DFT results

At the r2SCAN+U level, Rb2FeF5 in Pnma shows a volume per atom of 16.4 Å^3/atom. In experiments on it, the volume is 16.48 Å³/atom (diffraction).
At the r2SCAN+U level, Li2FeP2O8 in #2 shows a volume per atom of 11.0 Å^3/atom.